First-principles data

compound, symmetry, system, functional, remark, result, measured
tetragonal K2MgCl2I2, I4/mmm, "S_Cl center, sublattice concentration 1/10", RS-DDH, doubtful, calculated maximum gap around the Fermi energy 3.077 eV, -
Al6Ge5, R-3c, "Co substituting for Al, 1 in 24", r²SCAN+rVV10, -, substitution energy E_sub 1.63 eV, -
monoclinic ZrSnSe4, P2/m, "freestanding sheet, layer count 1", r²SCAN+D3(BJ), -, mean nearest-neighbor separation 2.690 angstrom; geometric thickness (center to center of the outermost atoms) 3.161 angstrom; unit-cell edge length a 3.793 angstrom; unit cell dimension b 6.675 angstrom, -
cubic CrMnCoSi, F-43m, "(110)-oriented surface, thickness t = 7.9 Å", TASK, -, net magnetization 2.01 μ_B/atom, -
hexagonal Zr3SnTe8, P63mc, -, DFT (r2SCAN), -, unit-cell edge length a 8.229 angstrom; lattice parameter c 13.68 angstrom, -
orthorhombic Zr7NbNi, Fmm2, -, PET-OMat-S (machine-learned potential), doubtful: it relaxed to a cell whose proportions differ from the given one's by over 8%, cell volume per atom 20.8 Å3/atom, -
Ba2Ag3GaSn4, P-4m2, "Cd substituting for Ag (4-fold site), 1 in 12", DFT (r2SCAN), -, unit-cell edge length a 4.780 angstrom; lattice parameter c 11.78 angstrom; mean dopant-site bond length (CN = 4) 2.888 angstrom; atomic volume change ΔΩ/Ω_0 0.574 %, -
orthorhombic LaRhSn2, Cmcm, "(001)-oriented surface, thickness t = 6.9 Å", r²SCAN+SOC, -, N(E) within ~0.2 eV of E_F 0.699 states/eV per atom, -
BaMg2Ag4, I4/mmm, "Sn substituting for Mg, 1 in 8", hybrid DFT (HSE06), -, N(E) within ~0.4 eV of E_F 0.341 states/eV per atom, -
SiP, R3m, "sheet, 2 layers", HSE06+D3, -, energy of cleavage 0.22 J m-2, -
NbTe2, P63/mmc, "sheet, 2 layers", LDA (VWN), -, N(E) within ~0.2 eV of E_F 0.845 states/eV per atom, -
tetragonal CdHg4Se2Te3, I-4m2, -, Stillinger-Weber (force field), -, lowest zone-centre optic mode frequency (negative when imaginary) 31.92 cm-1, -
Ge2STe, Pmc21, "sheet, 2 layers", rVV10, -, electron effective mass 0.19 m0, -
SrAg2Zn, R-3m, "neutral Zn vacancy, 32-atom cell", HISS, -, N(E) within ~0.4 eV of E_F 0.373 states/eV per atom, -
rutile TiO2, P42/mnm, "(001)-oriented surface, thickness t = 7.4 Å", r²SCAN+rVV10, -, calculated smallest direct gap 1.992 eV, "bulk TiO2 (rutile, P42/mnm): smallest direct gap 3.2 eV"
tetragonal SrAl3Si, I4mm, "V_Si^{×} center, 45-atom simulation cell", hybrid DFT (HSE06), -, N(E) within ~0.4 eV of E_F 0.290 states/eV per atom, -
trigonal Cd5ZnSe3Te3, P3m1, "Bi_Te center (site 2 of 3), sublattice concentration 1/9", DFT (r2SCAN), -, unit-cell edge length a 4.423 angstrom; lattice parameter c 21.97 angstrom; mean dopant-site bond length (CN = 4) 2.750 angstrom; atomic volume change ΔΩ/Ω_0 0.426 %, -
monoclinic Cu2ZnSiSSe3, Cm, "Al_Zn center, sublattice concentration 1/4", hybrid DFT (HSE06), doubtful: it includes the strain energy of another functional's geometry, substitution energy E_sub 1.17 eV, -
tetragonal Ta4Pt, I4/m, "(100)-oriented surface, thickness t = 7.1 Å", DFT (r2SCAN), -, mean nearest-neighbor separation 2.709 angstrom; slab thickness between the outermost nuclei 6.123 angstrom; minimum atomic pair distance r_min 2.683 angstrom, -
orthorhombic Ni5Pd3Cu4Sn4, Pmmm, -, hybrid DFT (HSE06), -, E_f -0.22 eV per atom, -
Cs5AuO2Se, P4/mmm, "neutral Au-on-Se antisite, 36-atom cell, from the pure elements", DFT (PBEsol), -, formation enthalpy 3.11 eV, -
Ti3RuZn2, -, "thin (101)-oriented layer, approximately 9 Å thick, {310} in cubic notation, with hafnium replacing the outermost titanium", DFT (r2SCAN), -, net magnetization 0.15 μ_B/atom, -
Hf2ZrTiTe8, -, "V_Te^{×} center (next to 2 Hf and 1 Ti) in a sheet, 36-atom simulation cell", r²SCAN+SOC, -, vacuum work function 4.67 eV, -
PrNiGe2, Cmcm, "(001) surface, 4.2 Å film", DFT (PBEsol), doubtful, N(E) within ~0.2 eV of E_F 2.432 states/eV per atom, -
hexagonal YCu3Ga2, P6/mmm, "Al_Ga center, sublattice concentration 1/12", EV93, -, N(E) within ~0.4 eV of E_F 0.468 states/eV per atom, -
MgBeCd4Zn2Te8, Cm, -, MACE-MPA-0 (machine-learned potential), -, isotropic aggregate V_S 1.692 km/s; Debye characteristic temperature from elastic data 176.4 K, -
Ti5Rh, P4/mmm, "W substituting for Ti (next to 1 Rh and 12 Ti), 1 in 20", DFT (PBEsol), -, substitution energy E_sub 0.12 eV, -
tetragonal BaLa4, I4/mmm, "(101)-oriented surface, thickness t = 11.0 Å", r²SCAN+SOC, -, vacuum work function 2.75 eV, -
tetragonal La2RuZn4, P4/nmm, "(100)-oriented surface, thickness t = 10.6 Å", DFT (r2SCAN), -, mean nearest-neighbor separation 2.640 angstrom; slab thickness between the outermost nuclei 9.669 angstrom; minimum atomic pair distance r_min 2.486 angstrom, -
trigonal Mo2V2S5Te3, P3m1, "Vac_Te^{×} center (site 1 of 3), 36-atom simulation cell", r²SCAN+rVV10, -, mean outward displacement of first-shell atoms from the defect site -0.084 angstrom; max. displacement of host atoms 0.097 angstrom, -
monoclinic Ca2Zn3In, Cm, "Ag_In center, sublattice concentration 1/4", optB88-vdW, doubtful: it includes the strain energy of another functional's geometry, substitution energy E_sub 0.25 eV, -
tetragonal Zr2Ir, I4/mcm, "(101)-oriented surface, thickness t = 10.6 Å", DFT (r2SCAN), -, calculated E_g 0.00 eV, "bulk Zr2Ir (I4/mcm): band gap 0 eV (a metal, no gap)"